{"compound": "CsRbSnF6", "space_group": "P3m1", "method": "PBEsol", "volume [Å³ per atom]": 18.1}
{"compound": "Ru3HgC", "space_group": "Pm-3m", "method": "PBE", "volume [Å³ per atom]": 13.8}
{"compound": "alpha-quartz SiO2", "space_group": "P3221", "system": "+1.2% uniaxial strain along [0001]", "method": "SevenNet-0+D3(BJ) (machine-learned potential)", "volume [Å³ per atom]": 12.7, "measured": "unstrained SiO2 (P3221): volume = 13.03 Å³/atom (diffraction)"}
{"compound": "SnGeSi2O8", "space_group": "C2", "system": "under uniaxial strain of -0.8% in the [100] direction", "method": "r2SCAN+rVV10", "volume [Å³ per atom]": 14.1}
{"compound": "Mo3P", "space_group": "I-42m", "system": "(001) in-plane biaxial strain of -2.4%", "method": "PET-OMat-S (machine-learned potential)", "volume [Å³ per atom]": 14.3, "measured": "unstrained Mo3P (I-42m): volume = 14.46 Å³/atom (173 K, diffraction)"}
{"compound": "TiSiC2", "space_group": "P63mc", "method": "PBEsol", "volume [Å³ per atom]": 11.6}
{"compound": "Sn2GeSi", "space_group": "Pmm2", "method": "PET-OMAD-S (machine-learned potential)", "volume [Å³ per atom]": 27.6}
{"compound": "CoNi3Ge2Si2", "space_group": "Pm", "method": "PET-MAD-S 1.6 (machine-learned potential)", "volume [Å³ per atom]": 12.5}
{"compound": "Al4N2AsSb", "space_group": "P-42m", "method": "r²SCAN", "volume [Å³ per atom]": 16.6}
{"compound": "TiCrC2", "space_group": "R-3m", "method": "LDA", "remark": "doubtful", "volume [Å³ per atom]": 8.7}
{"compound": "Ta2Mo4CN5", "space_group": "P3m1", "system": "-1% biaxial strain in the (0001) plane", "method": "PBE", "volume [Å³ per atom]": 10.3}
{"compound": "MgZnO2", "space_group": "P-4m2", "system": "(001) in-plane biaxial strain of -0.5%", "method": "WC", "volume [Å³ per atom]": 11.8}
{"compound": "YNi2B2C", "space_group": "I4/mmm", "system": "at 5 GPa", "method": "PBE", "volume [Å³ per atom]": 10.6}
{"compound": "Sb2Ga3P5", "space_group": "R3m", "method": "MACE-MPA-0 (machine-learned potential)", "volume [Å³ per atom]": 25.3}
{"compound": "MgZnSSe", "space_group": "P3m1", "method": "rSCAN", "volume [Å³ per atom]": 22.7}
{"compound": "Ta2VC3", "space_group": "I4/mmm", "method": "r²SCAN", "volume [Å³ per atom]": 10.6}
{"compound": "AlB4N5", "space_group": "R3m", "system": "+1% biaxial strain in the (10-10) plane", "method": "PBEsol", "volume [Å³ per atom]": 6.9}
{"compound": "SnPbGe2", "space_group": "P-4m2", "method": "optB86b-vdW", "volume [Å³ per atom]": 31.3}
{"compound": "Nb2WMoSe8", "space_group": "Pmm2", "method": "GFN1-xTB (tight binding)", "volume [Å³ per atom]": 18.5}
{"compound": "SrPbTi2O6", "space_group": "Amm2", "method": "r²SCAN", "volume [Å³ per atom]": 12.3}
{"compound": "LiCl", "space_group": "I4/mmm", "method": "r2SCAN+rVV10", "volume [Å³ per atom]": 19.6, "measured": "LiCl (Fm-3m): volume = 17.00 Å³/atom (diffraction)"}
{"compound": "cubic BaFeO3", "space_group": "Pm-3m", "method": "PBEsol", "volume [Å³ per atom]": 11.8, "measured": "BaFeO3 (R3m): volume = 13.08 Å³/atom (293 K, diffraction)"}
{"compound": "TiRuCo2Si8", "space_group": "P2/m", "system": "at 4 GPa", "method": "PBEsol", "volume [Å³ per atom]": 13.6}
{"compound": "Ca2SnZrO6", "space_group": "Fm-3m", "system": "under 5 GPa pressure", "method": "PBEsol", "volume [Å³ per atom]": 13.0}